First-principles data

With DFT-PBEsol, we obtain for Ir2NiSi3Ti3 (space group P-62m, No. 189) an elastic modulus C33 of 288.2 GPa, an elastic modulus C44 of 92.17 GPa, a ν_VRH of 0.336, a polycrystalline longitudinal elastic wave velocity vl of 5.906 km s⁻¹, a vt (polycrystal) of 2.935 km s⁻¹ and a Debye temperature (elastic) of 410.4 K.
With DFT-PBEsol, we obtain for ordered Ge0.5Sn0.5 (space group Pmma, No. 51) a vt (polycrystal) of 2.231 km s⁻¹ and a Debye temperature (elastic) of 241.7 K.
Calculations on ordered Hg0.25Zn0.75Se0.75Te0.25 (space group P3m1, No. 156) with DFT-HSE06 (remark: doubtful: the gap is so narrow that the bands may be inverted) yield a hole conductivity effective mass (directional harmonic mean) of 0.191 m_e.
With DFT-r2SCAN, we obtain for wurtzite CdS (+1% uniaxial strain along [11-20]) (remark: without LO-TO splitting) a highest-frequency Γ mode without LO–TO splitting of 296 cm-1. In experiments on CdS (F-43m), the highest zone-centre phonon is 246 cm⁻¹ (film, 4.1 nm, 100 K, in situ resonant Raman).
With DFT-PBEsol, we obtain for BiISr2 (space group R-3m, No. 166) (remark: doubtful) a me* of 0.35 m_e.
Calculations on Hf2N2S (space group P-3m1, No. 164) (at 2 GPa) with MS2 yield a calculated E_gap of 1.0 eV.
Calculations on Co2CrTa2V (space group C2/m, No. 12) with DFT-HSE06 (remark: without LO-TO splitting) yield a highest-frequency Γ mode without LO–TO splitting of 356 cm-1.
Calculations on CoSi2Zr2 (space group Immm, No. 71) with DFT-HSE06 yield a density of states within about 0.2 eV of the Fermi energy of 0.385 states/eV per atom.
With DFT-PBEsol, we obtain for AsIn6P3Sb2 (space group P3m1, No. 156) (-1% uniaxial strain along [1-100]) a calculated E_gap of 0.0 eV.
Calculations on Mn5Ru (space group Cmmm, No. 65) with DFT-PBEsol (remark: doubtful) yield an atomic volume of 11 Å³/atom.
With DFT-r2SCAN, we obtain for otavite (CCdO3) (space group R-3c, No. 167) (at 6 GPa) (remark: without LO-TO splitting) a highest-frequency Γ mode without LO–TO splitting of 1439 cm-1. Experiment gives CCdO3 (R-3c) at ambient pressure a highest zone-centre phonon of 1393 cm⁻¹ (powder, Raman at ambient conditions).
With CAM-B3LYP, we obtain for ordered Cs0.5K0.5SbS0.5Se1.5 (space group P1, No. 1) a calculated E_gap of 4.8 eV.
With DFT (LDA), we obtain for GaBN2 (space group Pmc21) a mixing enthalpy with respect to P63mc GaN and P63mc BN of 235.5 meV atom⁻¹.
With DFT-PBEsol, we obtain for cadmoselite (CdSe) (-0.5% biaxial strain in the (10-10) plane) a softest optical mode frequency at q = 0 (negative if unstable) of 28.38 cm-1, an orientation-averaged phonon thermal conductivity at room temperature of 7.059 W/mK, a 300 K lattice thermal conductivity (LTC) transverse to the c axis of 6.818 W/mK, a c-axis phonon thermal conductivity κph at room temperature of 7.540 W/mK and an isotropic average of the lattice thermal conductivity tensor at room temperature in the absence of isotopic disorder of 7.244 W/mK. Measurements on CdSe (hexagonal, P63mc) find a thermal conductivity of 6.9 W/(m K) (single crystal, along c, undoped). Measurements on unstrained CdSe (P63mc) find a thermal conductivity of 0.063 W/(cm K) (300 K). Measurements on unstrained CdSe (hexagonal, point group 6mm, P63mc) find a thermal conductivity of 6.2 W/(m K) (single crystal, in the basal plane, 293 K).
Calculations on stishovite (SiO2) (space group P42/mnm) (-3% uniaxial strain along [100], other dimensions held) with DFT-r2SCAN yield a strain energy per atom of 11.17 meV atom⁻¹ and a uniaxial stress (tension positive) of -14.89 GPa.
Calculations on pyrochlore Hf2O7Y2 (space group Fd-3m, No. 227) with DFT-HSE06 yield a calculated E_gap of 4.8 eV.
With DFT-r2SCAN, we obtain for ordered W0.5Mo0.5Pt (space group I4/mmm, No. 139) a density of states within about 0.2 eV of the Fermi energy of 0.719 states/eV per atom, an average electron speed at the Fermi level of 4.015 10⁵ m/s, a direction-averaged ωp of 5.167 eV, a Drude ħω_p (ab-plane component) of 5.064 eV, a c-axis Drude plasma frequency of 5.369 eV and a ρ0λ averaged over transport directions of 9.541 10⁻¹⁶ Ω m².
Calculations on Ag2GeSeTe2 (space group Cmc2_1, No. 36) with DFT-PBEsol yield an atomic volume of 28 Å³/atom.
Calculations on Rb3AuI2 (space group I4/mmm) with r2SCAN+D3(BJ) yield a softest optical mode frequency at q = 0 (negative if unstable) of 17.37 cm-1, an average high-frequency dielectric constant of 2.969, a polarization-averaged long-wavelength refractive index of 1.723 and an extraordinary minus ordinary refractive index of -0.008.
With r2SCAN+D3(BJ), we obtain for ordered W0.5Mo0.5S1.75Se0.25 (space group P3m1, No. 156) (+1.5% biaxial strain in the (0001) plane) a unit-cell parameter a of 3.231 Å, a length of lattice vector c of 24.80 Å, a crystallographic density Dx of 6.393 g/cm^3, an average nearest-neighbour interatomic distance of 2.424 Å, a minimum first-shell distance around Mo of 2.407 Å and a maximum distance from Mo to its first-shell neighbors of 2.518 Å.
With DFT-PBEsol, we obtain for CaMg5P4 (space group P-3m1, No. 164) (+2.4% biaxial strain in the (0001) plane) a calculated Eg^dir of 1.592 eV.
With DFT-HSE06, we obtain for chalcopyrite AgInTe2 (+2.25% uniaxial strain along [110]) a calculated Eg^dir of 0.954 eV, a strain energy per atom of 2.123 meV atom⁻¹ and a uniaxial stress (tension positive) of 0.886 GPa. Experiment gives unstrained AgInTe2 (I-42d) a smallest direct gap of 1.12 eV (300 K, absorption).
With PBEsol+D3(BJ), we obtain for BiInS6Sb2 (space group Cm, No. 8) (at 8 GPa) a calculated E_gap of 0.2 eV.
Calculations on Al2As3Ga (space group C222_1, No. 20) with DFT-HSE06 yield a calculated Eg^dir of 2.112 eV.
Calculations on ordered GaP0.625Sb0.375 (space group Pm, No. 6) with DFT (LDA) (remark: doubtful: it includes the strain energy of another functional's geometry) yield a heat of formation of -0.3 eV atom⁻¹.
With HSEsol, we obtain for As2GeTe4 (space group R-3m, No. 166) a calculated Eg^dir of 0.497 eV.
With DFT-PBEsol, we obtain for Al2CaP2 (space group R-3m, No. 166) a B0 of 71 GPa.
With DFT-r2SCAN, we obtain for ordered TiMo0.5W0.5Ge2Si2 (space group C222, No. 21) a density of states within about 0.4 eV of the Fermi energy of 0.333 states/eV per atom.
With HISS, we obtain for NbRh (space group P4/mmm, No. 123) (+1.2% shear strain between [100] and [001]) a calculated E_gap of 0.0 eV. When unstrained NbRh (L1_0, P4/mmm) is measured, the band gap is 0 eV (a metal, no gap).
With DFT (LDA), we obtain for HfPtSe6Sn (space group R3, No. 146) (-2.4% biaxial strain in the (0001) plane) a calculated Eg^dir of 1.090 eV.
With DFT-r2SCAN, we obtain for Lu4NbV3Si4 (space group I-42m) (remark: doubtful: two programs disagree under PBEsol) a magnetic moment of 0.2 μB per atom.
With DFT-PBEsol, we obtain for F6InNb (space group Fm-3m, No. 225) a heat of formation of -2.8 eV atom⁻¹.